Computed values

crystal, symmetry, case, method, remark, result, measured
Ti4MoWC4, Pm, -1.5% biaxial strain in the (001) plane, r2SCAN, -, longest distance from Ti to its first shell of neighbours 2.172 Å; strain normal to the (001) plane 0.864 %, -
tetragonal Ba₂FeO₂F₂, I4/mmm, -, PET-OMat-S (machine-learned potential), -, shear modulus (Hill average) 35.95 GPa; Young's modulus (Hill average) 92.35 GPa; elastic constant C11 109.9 GPa; elastic constant C12 66.85 GPa; elastic constant C13 43.16 GPa; elastic constant C33 117.9 GPa, -
tetragonal Al₅As₂Sb₃, I4̄m2, -2% isotropic strain within the (001) plane, r2SCAN, -, "energy relative to the unstrained cell 6.895 meV/atom; mean in-plane stress, positive in tension -2.111 GPa", -
hexagonal MnAl₅, P6̄2m, +1% isotropic strain within the (0001) plane, r2SCAN, -, strain normal to the (0001) plane -0.491 %, -
tetragonal Sc₂NbAlC, P4/mmm, same cell size and shape as Sc₂ZrAlC, HSE06, -, theoretical band gap 0.00 eV, -
cubic W₃Rh, Fm3̄m, -, HSE06, -, lowest optical phonon at the zone centre (negative if imaginary) -119.1 cm⁻¹, -
Heusler MgNi₂In, -, -, HSE06, -, theoretical band gap 0.00 eV, -
L12 Pd₃Sn, Pm3̄m, -1.5% isotropic strain within the (111) plane, PET-OMAD-S (machine-learned potential), -, volume 15.4 Å³/atom, unstrained Pd3Sn (Pm-3m): volume 15.61 Å³/atom (diffraction)
tetragonal TaCo₂Al, P4/mmm, -, r2SCAN, -, volume 12.6 Å³/atom, -
monoclinic Ag₂HgGeS₃Te, Cm, +3% isotropic strain within the (001) plane, r2SCAN, -, longest distance from Hg to its first shell of neighbours 2.777 Å; strain normal to the (001) plane -3.995 %, -
Cu5S2SeTe2, R3m, -, PET-OMat-S (machine-learned potential), -, elastic constant C44 11.25 GPa; Poisson's ratio (Hill average) 0.425; longitudinal speed of sound in a polycrystal 3.811 km/s; transverse speed of sound in a polycrystal 1.376 km/s; elastic Debye temperature 168.8 K, -
monoclinic Ta₂Nb₄Mo₅W, Cm, -, SevenNet-l3i5 (machine-learned potential), -, volume 17.0 Å³/atom, -
tetragonal MgAg₂Cu, I4/mmm, "+2.4% (110) biaxial strain, out-of-plane dimension fixed", EAM (force field), without LO-TO splitting, top optical phonon 286 cm-1, -
trigonal SbS, P3̄m1, -, PET-OMat-S+D3(BJ) (machine-learned potential), -, lowest optical phonon at the zone centre (negative if imaginary) 20.63 cm⁻¹, -
4H-SiC, -, +3% isotropic strain within the (101̄0) plane, r2SCAN, -, theoretical band gap 2.19 eV, "unstrained SiC (4H polytype, P63mc): band gap 3.26 eV"
tetragonal Y₂Pd₂O₅, P4₂/m, -, r2SCAN, -, hole mass (harmonic mean over directions) 2.884 m_e; highest zone-centre vibration of the computed cell 618.9 cm⁻¹, -